Computed values

Task: estimate the EAM (force field) result for PtNi (space group R-3m).
Answer: average volume per atom 12.7 Å3/atom

Q: What does DFT-PBEsol give for cubic perovskite strontium manganite?
A: The average volume per atom is 10.7 Å3/atom.
When SrMnO3 (P63/mmc) is measured, the volume is 11.64 Å³/atom (diffraction).

Task: estimate the WC result for vanadium aluminum carbide MAX phase (space group P63/mmc).
Answer: density of states N(E) averaged over approximately EF ± 0.2 eV 0.564 states/eV per atom

Task: estimate the PET-OMat-S (machine-learned potential) result for SnGeN2 (space group R-3m) (remark: without LO-TO splitting).
Answer: highest optical phonon frequency at Γ 502 cm-1

Q: What does DFT-PBE give for ZnP3 (space group R-3m)?
A: The density of states N(E) averaged over approximately EF ± 0.2 eV is 0.500 states/eV per atom.

Q: What does DFT-PBEsol give for CuBiSe2 (space group R3m)?
A: The density of states N(E) averaged over approximately EF ± 0.2 eV is 0.421 states/eV per atom and the ⟨vF⟩ is 4.246 10⁵ m/s.

Q: What does PET-OMat-S (machine-learned potential) give for ReMnAl2Si2 (space group P-4m2) (remark: not the ground state; without LO-TO splitting)?
A: The highest optical phonon frequency at Γ is 444 cm-1.

Task: estimate the PET-OMat-S+D3(BJ) (machine-learned potential) result for Ga2TeSe (space group P3m1) ((0001)-plane biaxial strain: +1.6%).
Answer: ΔE vs. the undeformed cell 4.001 meV per atom and mean in-plane normal stress in the tension-positive convention 1.445 GPa

Q: What does RPBE give for Cs2PbSnBr6 (space group P4/m)?
A: The directionally averaged hole effective mass (harmonic mean) is 0.204 mₑ.

Task: estimate the MACE-MPA-0 (machine-learned potential) result for Hf2ZrGeSe8 (space group R3m).
Answer: E_form -0.80 eV atom⁻¹

Q: What does SevenNet-l3i5 (machine-learned potential) give for K2SbNbO6 (space group Pm) (+3% shear, axes [100] and [010])?
A: The ΔE vs. the undeformed cell is 3.207 meV per atom and the tangential stress is 2.586 GPa.

Q: What does PW91 give for KTaO3 (space group Pm-3m)?
A: The average volume per atom is 13.0 Å3/atom.
Experimentally, it has a volume of 12.69 Å³/atom (298 K, diffraction).

Q: What does DFT-PBEsol give for Li4BaN2 (space group I41/amd)?
A: The average volume per atom is 14.6 Å3/atom.

Task: estimate the GW (G₀W₀@PBE) result for rock-salt AgCl (space group Fm-3m) (+1.5% shear strain between [001] and [110]).
Answer: computed band gap Eg 2.12 eV
As measured, unstrained AgCl (rock salt, Fm-3m) has a band gap of 3.25 eV (indirect).

Q: What does r²SCAN+D3(BJ)-ATM give for Zr4TiO10 (space group Immm) (remark: doubtful)?
A: The directionally averaged hole effective mass (harmonic mean) is 0.703 mₑ.

Q: What does DFT-r2SCAN give for double perovskite barium zinc tungstate?
A: The computed smallest direct gap is 3.520 eV.

Q: What does DFT-PBEsol give for BaPbHf2O6 (space group Pmm2)?
A: The conduction-band effective mass is 0.78 mₑ.

Q: What does DFT-PBE give for Mg3Zn2O5 (space group R-3m) (under 8 GPa pressure)?
A: The average volume per atom is 9.4 Å3/atom.

Task: estimate the HSE06@PBE result for LuYO3 (space group P3m1) (fixed LaYO3 cell).
Answer: computed band gap Eg 5.27 eV

Q: What does DFT-PBEsol give for Ti4Ga2CN (space group P-3m1)?
A: The density of states N(E) averaged over approximately EF ± 0.2 eV is 0.412 states/eV per atom.

Q: What does DFT-PBEsol give for lead zirconate (space group P4mm) (fixed PbTiO3 cell)?
A: The static dielectric constant κ is 104.9.
Measurements on unstrained PbZrO3 (Pbam) find a static permittivity of 110 (antiferroelectric).

Q: What does DFT-r2SCAN give for potassium tetrafluorochlorate (space group I4/mcm)?
A: The average volume per atom is 16.5 Å3/atom.

Task: estimate the DFT-PBEsol result for FeSb (space group P63/mmc) (spins alternating (10-10) planes).
Answer: density of states N(E) averaged over approximately EF ± 0.4 eV 0.839 states/eV per atom, highest spin moment of any atom 1.566 Bohr magnetons and E − EFM (reference started ferromagnetic) -37.51 meV per Fe atom

Task: estimate the DFT-r2SCAN result for Li3Fe3PtO8 (space group R-3m) (remark: not the ground state).
Answer: highest spin moment of any atom 4.113 Bohr magnetons